Simulation summary

When Ca2GaSeBr5 (space group P3m1) is calculated with hybrid DFT (HSE06), the calculated direct band gap is 2.25 eV.

When MgBaH₄ (space group Cmcm) is calculated with DFT (r2SCAN), the D_calc is 3.39 g cm⁻³, the ΔE vs. competing phases is 5 meV/atom and the cohesive energy (E_coh) is 2.69 eV atom⁻¹.

We ran DFT (r2SCAN) on LiZn2BO4 (space group I-42m) and found that its calculated bandgap is 3.48 eV.

We ran DFT (r2SCAN) on GaAl(PO4)2 (space group C2) and found that its ΔHf is -2.58 eV atom⁻¹.

When La2NiMnO6 (P21/c) is measured, the saturation moment per atom is 0.424 μB (polycrystal, magnetisation at 5 K and 5 T). When rhombohedral La2NiMnO6 (space group R-3) is calculated with r²SCAN+U, the magnetic moment per atom is 0.50 Bohr magnetons per atom.

When cubic HfCaF₆ is calculated with DFT (r2SCAN), the D_calc is 3.59 g cm⁻³, the ΔE vs. competing phases is 26 meV/atom and the cohesive energy (E_coh) is 5.85 eV atom⁻¹.

We ran DFT (r2SCAN) on PtSiS (space group P213) and found that its static relative permittivity is 18.5.

When Hf₃ScB₂N₃ (space group P3m1) is calculated with PBEsol, Reuss's bound at 300 K, the BR (300 K, PBEsol) is 248 GPa.

When Ca2Nb2O7 (space group Cc) is calculated with hybrid DFT (HSE06), the magnetic moment per atom is 0.00 Bohr magnetons per atom.

In the lab, Cd(OH)2 (P-3m1) shows a density of 4.81 g/cm³ (β, C6 type, directly measured density, not X-ray). When brucite-type cadmium hydroxide is calculated with r²SCAN+rVV10, the D_calc is 5.01 g cm⁻³, the ΔE vs. competing phases is -21 meV/atom and the cohesive energy (E_coh) is 3.53 eV atom⁻¹.

When SbSeBr (Pnma) is measured, the density is 5.57 g/cm³ (298 K, X-ray). When SbSeBr (space group Pnma) is calculated with r²SCAN+rVV10, the D_calc is 5.37 g cm⁻³, the ΔE vs. competing phases is -38 meV/atom and the cohesive energy (E_coh) is 2.82 eV atom⁻¹.

We ran DFT (r2SCAN) on MgLa₃ (space group Pm-3m) and found that its calculated bandgap is 0.00 eV.

We ran DFT (r2SCAN) on Li₂B₂Se₅ (space group Cmme) and found that its Debye sound velocity is 1.34 km s⁻¹, its fastest elastic wave speed in any crystal direction is 3.22 km s⁻¹, its minimum sound velocity over all directions is 0.70 km s⁻¹, its longitudinal acoustic impedance of the polycrystalline aggregate is 9.0 MRayl and its Cahill's glass limit of the phonon thermal conductivity at 300 K is 0.34 W/(m K).

When Pt₂ScLi (space group Fm-3m) is calculated with DFT (r2SCAN), the magnetic moment per atom is 0.00 Bohr magnetons per atom.

We ran DFT (r2SCAN) on InAuTi₂ (space group I4/mmm) and found that its maximum local moment m_max is 0.93 μ_B, its μ_0M_s is 0.37 T, its absolute spin polarisation at the Fermi level is 44 % and its energy by which FM order is favored over the best competing order is 10.1 meV per magnetic atom.

When AgPd (space group P4/nmm) is calculated with DFT-PBEsol, the smallest principal value of the phonon-limited resistivity tensor at 300 K is 3.77 μΩ·cm, the maximum-to-minimum directional resistivity ratio is 1.12, the Ziman resistivity ρe-ph at T = 77 K is 0.66 μΩ·cm, the phonon-limited TCR at 300 K is 0.356 % per K, the electron momentum relaxation time at 300 K (Drude model) is 32.9 fs and the ħω_p (PBEsol) is 6.17 eV.

We ran hybrid DFT (HSE06) on zinc cyanamide (space group I-42d) and found that its calculated direct band gap is 5.24 eV, its D_calc is 3.26 g cm⁻³ and its ΔE vs. competing phases is -85 meV/atom.

We ran DFT (r2SCAN) on PdCaH₂ (space group P4/mmm) and found that its ΔHf is -0.61 eV atom⁻¹.

Measurements on PtO2 (P-3m1) find a density of 10.2 g/cm³. We ran DFT (r2SCAN) on platinum dioxide (space group Fd-3m) and found that its D_calc is 9.02 g cm⁻³, its ΔE vs. competing phases is 73 meV/atom and its cohesive energy (E_coh) is 4.34 eV atom⁻¹.

We ran DFT (r2SCAN) on BiCa (space group P6₃/mmc) and found that its D_calc is 6.20 g cm⁻³, its cohesive energy (E_coh) is 2.95 eV atom⁻¹ and its electronic DOS g(EF) is 0.656 per eV per atom.

When CuAc₃GeO₇ (space group P6₃) is calculated with hybrid DFT (HSE06), the calculated bandgap is 2.91 eV.

We ran r²SCAN+rVV10 on Ca₁₁Sb₁₀ (space group I4/mmm) and found that its V/N is 29.4 A^3/atom.

When LiMgN (antifluorite type) is measured, the density is 2.41 g/cm³. When alpha-lithium magnesium nitride (space group F-43m) is calculated with rev-vdW-DF2, the D_calc is 2.43 g cm⁻³.

We ran DFT (r2SCAN) on TiWB4 (space group Immm) and found that its V/N is 8.6 A^3/atom.

We ran hybrid DFT (HSE06) on Sc₆PtBr₁₀ (space group P-1) and found that its calculated direct band gap is 1.42 eV.

We ran r²SCAN+rVV10 on ZrCsI₃ (space group P6₃/mmc) and found that its ΔHf is -1.27 eV atom⁻¹.

We ran DFT (r2SCAN) on KGeBrCl₂ (space group Pna2₁) and found that its ΔHf is -1.36 eV atom⁻¹.

We ran DFT-PBEsol on Na6As (space group R-3m) and found that its ΔHf is -0.14 eV atom⁻¹.

When BaCdO2 (space group Pnma) is calculated with DFT (r2SCAN), the ΔHf is -2.05 eV atom⁻¹.

When ReNb₃ (space group P4/mmm) is calculated with DFT (r2SCAN), the ρ(300 K) is 6.2 μΩ·cm.

When KF₇ (space group I-43m) is calculated with DFT (r2SCAN), the magnetic moment per atom is 0.00 Bohr magnetons per atom.

We ran r²SCAN+rVV10 on LaLiO₂ (space group P4/nmm) and found that its wavenumber of the softest optical phonon is 33 1/cm, its max. Gamma-point phonon frequency (incl. LO/TO splitting) is 626 1/cm and its combined spectral width of the hyperbolic regions is 350 1/cm.